Computed values

HSE06@PBE run on ordered W0.5Mo0.5O3 [Amm2] finished: calculated bandgap energy = 1.81 eV
PBE run on Cd4ZnTe5 [Imm2], (100) surface, 6.9 Å film finished: calculated bandgap energy = 1.51 eV; vs experiment: Cd0.8Zn0.2Te (alloy, F-43m): optical gap 1.57 eV (300 K, transmission cut-on energy, optical transmission)
HSE03 run on alpha-Ga2O3 [R-3c] finished: calculated bandgap energy = 4.29 eV; vs experiment: band gap 5.1 eV (α, corundum)
PBEsol run on In2Ga2AlP5 [R3m] finished: calculated bandgap energy = 0.75 eV
PBE run on PtNi2 [P21/m] finished: calculated bandgap energy = 0.00 eV
PBE0 run on ScIn3O6 [R3] finished: calculated bandgap energy = 4.17 eV
PBEsol run on hcp Cd [P63/mmc], (0001) facet, 13.2 Å slab finished: calculated bandgap energy = 0.00 eV; vs experiment: bulk Cd (P63/mmc): band gap 0 eV (a metal, no gap)
PBE+D3 run on InCu3O2 [R-3m] finished: calculated bandgap energy = 0.00 eV
PBEsol run on TiO2(B) [C2/m], (001) surface, 18.8 Å film (remark: doubtful: the k-points may have missed a band edge, or a crossing of bands) finished: calculated bandgap energy = 2.57 eV; vs experiment: TiO2 (TiO2 (B), C2/m): band gap 3.0 eV (n-type)
PBE run on ordered Ge0.5Si0.5O2 [Cc], (010) facet, 4.4 Å slab finished: calculated bandgap energy = 4.18 eV
HSE06@PBE run on ordered Sn0.25Si0.75O2 [C2/m] finished: calculated bandgap energy = 5.47 eV
LDA run on CdCl2 [R-3m], free-standing 2D crystal, 4 monolayers finished: calculated bandgap energy = 3.40 eV; vs experiment: bulk CdCl2 (R-3m): band gap 6.4 eV (single crystal, near-normal-incidence reflectance)
HSE06@PBE run on wurtzite AlSb [P63mc], (11-20) surface, 13.1 Å film finished: calculated bandgap energy = 1.58 eV; vs experiment: bulk AlSb (phase not stated): band gap 1.6 eV (indirect, approximate absorption edge, optical absorption)
TPSS run on ordered Ge0.5Sn0.5O2 [Cmmm], (010) facet, 6.6 Å slab finished: calculated bandgap energy = 1.59 eV
rev-vdW-DF2 run on Na3Bi [Fm-3m], (110) facet, 8.1 Å slab finished: calculated bandgap energy = 0.00 eV; vs experiment: Na3Bi (bilayer (two triple layers), (001) oriented, P63/mmc): band gap 0.41 eV (few layers, film, 2 layers, 5 K, scanning tunnelling spectroscopy)
PBE run on ordered PbS0.75Se0.25 [R-3m], (11-20) facet, 6.3 Å slab finished: calculated bandgap energy = 0.00 eV
HSE06@PBE run on MgTe, (110)-oriented slab, approximately 12 Å thick, with Se on the outermost Te sites finished: calculated bandgap energy = 1.32 eV
rVV10 run on ordered W0.5Mo0.5S2 [Pmma] finished: calculated bandgap energy = 0.71 eV; vs experiment: W0.5Mo0.5S2 (alloy, P63/mmc): band gap 1.4 eV (photoluminescence at ambient conditions)
PBE run on BaBiS2F, free-standing 2D crystal finished: calculated bandgap energy = 0.96 eV
PBE run on TiWGe [P-62m], (10-10) facet, 12.1 Å slab finished: calculated bandgap energy = 0.00 eV
HSE06@PBE run on BN [P-6m2], free-standing 2D crystal, 4 monolayers finished: calculated bandgap energy = 5.68 eV; vs experiment: BN (P-6m2): optical gap 6.15 eV (nanostructure, 1 layer, 4 K, deep-UV reflectance contrast)
PW91 run on ordered In0.5Ga0.5Sb [P3m1], (11-20) facet, 8.9 Å slab finished: calculated bandgap energy = 0.93 eV; vs experiment: bulk In0.5Ga0.5Sb (alloy, F-43m): band gap 0.34 eV
LDA (VWN) run on PdAs2 [I4/mmm] finished: calculated bandgap energy = 0.00 eV
PBE+D3 run on 4H-SnS2, free-standing 2D crystal, 4 monolayers finished: calculated bandgap energy = 1.20 eV; vs experiment: bulk SnS2 (4-layer polytype, P63mc): band gap 2.22 eV (optical absorption)